SrGa2S4 (strontium gallium sulfide) in #70
functional: revPBE+D3
static relative permittivity: 9.2
measured: static permittivity = 14 (orthorhombic)

rynersonite (calcium metatantalate)
functional: HSE06
static relative permittivity: 40.7
measured: CaTa2O6 (phase not stated): static permittivity = 21.2 (ceramic, sintered at 1600 C)

rutile zinc(II) fluoride
functional: GGA-PBEsol
static relative permittivity: 8.1

perovskite KCoF3 in Pm-3m
functional: PBE+D3
static relative permittivity: 8.6
measured: static permittivity = 7.01 (infrared reflectivity fit)

K2Mo3O10 in C2/c
functional: B3LYP
static relative permittivity: 9.3
measured: static permittivity = 5.6 (ceramic, microwave, sintered at 520 C)

Ba2ZnSi2O7 in #15
functional: BLYP
static relative permittivity: 10.5
measured: static permittivity = 7.5 (ceramic, at microwave frequency)

B1 strontium monoselenide
functional: PBE+D3
static relative permittivity: 11.2
measured: static permittivity = 8.5

cubic double perovskite strontium aluminum niobate
functional: revPBE
static relative permittivity: 34.0
measured: static permittivity = 18.7 (polycrystal, 90 K, capacitance bridge)

trirutile-type magnesium ditantalate
functional: HSE06
static relative permittivity: 30.6
measured: static permittivity = 28 (powder, microwave dielectric measurement)

TbFeO3 in Pnma
functional: GGA-PBEsol
static relative permittivity: 56.0
measured: static permittivity = 21.7 (orthorhombic perovskite, single crystal, along c, 300 K, infrared reflectivity fit)

triclinic thallium antimony disulfide
functional: GGA-PBE
static relative permittivity: 49.6
measured: static permittivity = 11.891 (300 K)

Na2W2O7 (disodium ditungstate) in #64
functional: r2SCANh
static relative permittivity: 8.4
measured: static permittivity = 8.1 (ceramic, microwave frequency)

rock-salt lead monotelluride
functional: GGA-PBE
static relative permittivity: 521.0
measured: static permittivity = 414 (rock salt)

X2-yttrium monosilicate in #15
functional: LDA
static relative permittivity: 11.7
measured: static permittivity = 10.96 (middle principal value, infrared generalized ellipsometry)

geikielite (magnesium titanium trioxide)
functional: PBE+D3
static relative permittivity: 19.0
measured: static permittivity = 17 (ceramic, at 1 MHz)

Ruddlesden-Popper Sr2TiO4 in I4/mmm
functional: GGA-PBEsol
static relative permittivity: 64.5
measured: static permittivity = 37 (ceramic, microwave frequency)

corundum (aluminium oxide)
functional: r2SCAN+D4
static relative permittivity: 9.8
measured: static permittivity = 9.8 (α, corundum)

BaMgF4 (barium magnesium tetrafluoride) in #36
functional: revPBE+D3
static relative permittivity: 12.2
measured: BaMgF4 (Cmc21): static permittivity = 10 (film)

LiNb3O8 (lithium triniobate) in #14
functional: RPBE
static relative permittivity: 39.6
measured: static permittivity = 34

RbTiO(AsO4) (RTA) in #33
functional: GGA-PBE
static relative permittivity: 19.3

zinc-blende copper monobromide
functional: r2SCAN+rVV10
static relative permittivity: 7.0
measured: static permittivity = 8 (zincblende, at 3 MHz)

chalcopyrite AGS
functional: RPBE
static relative permittivity: 10.8
measured: static permittivity = 8.37 (chalcopyrite)

CdCl2-type nickel diiodide
functional: B3LYP
remark: it relaxed far from the starting structure
static relative permittivity: 5.5
measured: static permittivity = 6.2 (along c, infrared reflectivity)

α-zinc molybdenum oxide
functional: HSEsol
static relative permittivity: 8.5
measured: static permittivity = 8.67 (ceramic, microwave frequency)

Y3Ga5O12 in Ia-3d
functional: r²SCAN
static relative permittivity: 12.5
measured: static permittivity = 11.56 (ceramic, sintered at 1500 C)

stibnite antimony(III) sulfide
functional: r²SCAN
static relative permittivity: 59.9
measured: static permittivity = 15 (stibnite, in the basal plane, 298 K, at 1 kHz)

β-cadmium diphosphide in #96
functional: r2SCAN0
static relative permittivity: 9.4

KVO3 in Pbcm
functional: r2SCAN+rVV10
static relative permittivity: 10.6
measured: static permittivity = 9.5 (single crystal, along Z)

Dy-211 (BaDy2CuO5)
functional: LDA
static relative permittivity: 21.3
measured: static permittivity = 14.9 (ceramic, microwave frequency)

orthorhombic samarium monoaluminate
functional: GGA-PBE
static relative permittivity: 20.4
measured: static permittivity = 19

CaCuP2O7 in #14
functional: HSE06
static relative permittivity: 7.8
measured: static permittivity = 7.33 (ceramic, microwave frequency)

alpha-germanium(II) selenide in #62
functional: revPBE+D3
remark: D3 may have made this false
static relative permittivity: 26.3